optB88-vdW predicts that ordered Zr0.5Ti0.5N (space group P4/mmm) has a density of states within about 0.2 eV of the Fermi level of 0.446 states/eV per atom.
GW (G0W0@PBEsol) predicts that CaSO4 (space group F-43m) (uniaxial strain ε = +1% along [001]) has a calculated band gap of 8.12 eV.
rev-vdW-DF2 predicts that GaB5N4P2 (space group Cm) has a density of 2.624 g/cm³, a mean distance to the nearest neighbour of 1.576 Å, a lattice constant a of 14.59 Å, a lattice constant b of 2.816 Å, a lattice constant c of 9.254 Å and a β of the conventional cell of 126.4 °.
revPBE predicts that NiAuMg2 (space group P4/mmm) ((110) in-plane biaxial strain of +0.5%) has a calculated band gap of 0.00 eV.
LDA predicts that Cs2AgYCl6 (space group Fm-3m) ((001) in-plane biaxial strain of +2%) has an energy relative to the unstrained cell of 4.061 meV/atom and a mean in-plane stress, positive in tension of 1.081 GPa.
rSCAN gives orthorhombic NbPO5 (space group Pnma) (remark: doubtful: it includes the strain energy of another functional's geometry) a formation energy of -2.77 eV/atom.
TASK gives WMo3Te8 (space group Pmm2) (remark: doubtful) a mean electron effective mass of 0.52 m_e.
r²SCAN predicts that Y2CdSe4 (space group P3m1) (external pressure of 1.5 GPa) has a calculated smallest direct gap of 0.949 eV.
BLYP predicts that LaRhGe3 (space group I4mm) (+2% biaxial strain in the (001) plane) has a density of states within about 0.2 eV of the Fermi level of 0.383 states/eV per atom.
r²SCAN predicts that a 2D sheet of NbSeTe has a work function of 5.30 eV.
As measured, unstrained Mg2As2O7 (C2/m) has a highest zone-centre phonon of 1006 cm⁻¹ (powder, highest infrared absorption maximum). GGA-PBE gives thortveitite-type Mg2As2O7 (space group C2/m) (+1.5% biaxial strain in the (010) plane) (remark: without LO-TO splitting) a highest zone-center phonon frequency of 911 cm-1.
GGA-PBE gives ordered Ga0.5Al0.5As0.5Sb0.5 (space group P3m1) (+1.6% biaxial strain in (0001), no Poisson relaxation) a mean distance to the nearest neighbour of 2.568 Å, a shortest distance from Al to its first shell of neighbours of 2.578 Å and a longest distance from Al to its first shell of neighbours of 2.718 Å.
LDA predicts that B3N2As (space group C2/m) has a density of states within about 0.4 eV of the Fermi level of 0.104 states/eV per atom.
LDA gives SrIn2As2 (space group P63/mmc) (remark: without LO-TO splitting) a highest zone-center phonon frequency of 218 cm-1.
rSCAN predicts that a 2D sheet of BiAs3Se3Te3 (lattice parameters set to BiSb3Se3Te3 values) (remark: doubtful) has an electron affinity of 5.05 eV.
GGA-PBE predicts that ordered Zr0.5Ti0.5Si (space group Pmn21) (external pressure of 2.5 GPa) has a lattice constant a of 3.709 Å, a lattice constant b of 6.724 Å, a lattice constant c of 5.157 Å, a density of 5.041 g/cm³, a mean distance to the nearest neighbour of 2.531 Å and a shortest distance from Si to its first shell of neighbours of 2.429 Å.